hexagonal LiBeSb: calculated and measured properties

### Volume
| source | value | notes |
|---|---|---|
| expt. | 16.78 Å³/atom | diffraction |
| HSE06+D3 | 15.55 Å³/atom | calculated |